1. intermetallic EuAg2Ga2 in I4/mmm, No. 139: DFT-r2SCAN calculated band gap E_g 0.00 eV
2. CaNS3 in R-3, No. 148: HSE06+D3(BJ) calculated band gap E_g 0.00 eV
3. zinc-blende magnesium telluride, (110) plane strained biaxially by +1%: GW (G0W0@PBE) calculated band gap E_g 3.58 eV; vs experiment: unstrained MgTe (F-43m): band gap 3.6 eV
4. In6GaP7 in R3: GW (G0W0@r2SCAN) calculated band gap E_g 1.48 eV
5. intermetallic Mg6Pt2Ag in P-3m1, No. 164: HSE12s calculated band gap E_g 0.00 eV
6. SrCa2Ga4O9 in R32, on the lattice of SrCa2In4O9: evGW0@r2SCAN calculated band gap E_g 2.67 eV
7. AlSn2TaO6 (aluminum tin tantalum oxide) in Fm-3m, No. 225, using the ScSn2TaO6 cell parameters: DFT-HSE06 calculated band gap E_g 2.94 eV
8. post-aragonite calcium carbonate: DFT-HSE06 calculated band gap E_g 6.28 eV
9. intermetallic Ni2Fe3Co2 in Imm2, No. 44: DFT-HSE06 calculated band gap E_g 0.00 eV
10. RbCuInF6 (rubidium copper indium fluoride) in P312, No. 149: DFT-PBEsol calculated band gap E_g 0.00 eV
11. Mo2O7Y2 pyrochlore, -0.8% [001] uniaxial strain: DFT-HSE06 calculated band gap E_g 0.00 eV
12. intermetallic InNi4 in Immm, No. 71, spins antiparallel between neighbouring (110) planes: DFT-r2SCAN calculated band gap E_g 0.00 eV
13. AsHRb2Si in P2_1/m, No. 11: TPSS calculated band gap E_g 0.66 eV
14. intermetallic BaLiBi in P6_3/mmc, No. 194: DFT-PBEsol calculated band gap E_g 0.43 eV
15. hexagonal tungstia in P6/mmm, No. 191, (11-20) plane strained biaxially by -1%: DFT-PBEsol calculated band gap E_g 0.59 eV; vs experiment: WO3 (P6/mmm): band gap 2.81 eV (nanostructure, UV-vis diffuse reflectance)
16. GeTe4Zr in Cmc2_1, No. 36, under 1.5 GPa pressure: r2SCAN+rVV10 calculated band gap E_g 0.36 eV; vs experiment: GeTe4Zr (Cmc21): optical gap 0.5 eV (roughly, an indirect gap, at room temperature, from a Tauc plot, on bulk flakes)